GaCl2Br (C2/m), 6 GPa; DFT-LDA; lowest ω_opt(Γ) (< 0 if imaginary): -53.88 1/cm
Mg4CdTe5 (R3m); r2SCAN meta-GGA (remark: without LO-TO splitting); maximum zone-center phonon frequency (no LO-TO splitting): 281 1/cm
ZrGeO4 (I4_1md); MACE-MPA-0 (machine-learned potential); C44: 90.48 GPa; Poisson's ratio (Hill): 0.300; longitudinal wave speed c_L in a polycrystal: 7.283 km s⁻¹; v_t (polycrystal): 3.892 km s⁻¹; Debye temperature from elastic wave velocities: 572.2 K
Fe2BiSbO8 (Immm), +2.4% uniaxial strain along [100]; r²SCAN+SOC; highest spin magnetic moment among all atomic sites: 4.121 Bohr magnetons; maximum absolute local orbital moment: 0.014 Bohr magnetons
CaPd2Sn (R-3m); HSE06 hybrid DFT; Debye temperature from elastic wave velocities: 244.8 K
Pb4STe3 (C2/m), uniaxially strained by +1.5% along [010]; GFN1-xTB (tight binding); V/N: 28.1 A^3/atom
Mg3BeS2Se2 (R3m); DFT-LDA; V/N: 21.4 A^3/atom
LiO (Immm); r2SCAN meta-GGA; V/N: 8.4 A^3/atom; vs lab value: LiO (P63/mmc): volume 8.47 Å³/atom (diffraction)
KZnP (P6_3/mmc); DD-RSH-CAM; calculated direct band gap: 1.845 eV
In4Te3N (Pm-3m); PET-OMAD-S (machine-learned potential); formation enthalpy: 0.28 eV per atom
CaO3 (Aea2), +0.5% biaxial strain in the (001) plane; r2SCAN meta-GGA; calculated direct band gap: 2.987 eV
FeB-type MnB (Pnma), -1% biaxial strain in the (100) plane; DFT (PBEsol); mean density of states in a window of roughly ±0.2 eV centred on E_F: 0.652 states/eV per atom; electron spin polarization in an energy window around E_F: 32.80 %; highest spin magnetic moment among all atomic sites: 1.734 Bohr magnetons; strain energy: 2.958 meV/atom; mean in-plane normal stress in the tension-positive convention: -5.622 GPa
BaTaO3 (Pm-3m); HSE06 hybrid DFT; mean density of states in a window of roughly ±0.2 eV centred on E_F: 0.192 states/eV per atom
L12 CrPd3, uniaxially strained by -0.5% along [001]; MS0; calculated band gap E_g: 0.00 eV
Nb6TaZn (I4/mmm); r2SCAN meta-GGA (remark: doubtful); ρ_ph(300 K) in the ab plane: 64.76 μΩ-cm; phonon-limited resistivity along the c axis at 300 K: 121.0 μΩ-cm; electron-phonon coupling parameter: 1.468; electron mean free path at 300 K: 1.285 nm
ZrAuRh (I4mm); DFT (PBEsol); ρλ product along [001]: 20.13 10⁻¹⁶ Ω m²
stannite Cu2HgSnSe4 (I-42m), +1.5% shear strain between [001] and [110]; r2SCAN meta-GGA (remark: without LO-TO splitting); maximum zone-center phonon frequency (no LO-TO splitting): 229 1/cm
RbAuS2 (P4/mbm); WC (remark: doubtful); directionally averaged hole effective mass (harmonic mean): 8.751 m_e
NaTlInNbTe4 (I222); PET-OMat-S (machine-learned potential); incompressibility: 16 GPa
WAgGa (P4/nmm); PET-MAD-S 1.6 (machine-learned potential); incompressibility: 132 GPa
CaPdTe (F-43m); PET-OMat-S (machine-learned potential); V/N: 25.0 A^3/atom
SnBr2 (C2/m); r²SCAN+rVV10 (remark: without LO-TO splitting); maximum zone-center phonon frequency (no LO-TO splitting): 166 1/cm
Sn2CGe (P6_3mc), -2.4% isotropic strain within the (10-10) plane; PET-OMat-S (machine-learned potential) (remark: without LO-TO splitting); maximum zone-center phonon frequency (no LO-TO splitting): 513 1/cm
Ag2TeBr6 (R-3); HSE06+D3(BJ); calculated band gap E_g: 2.87 eV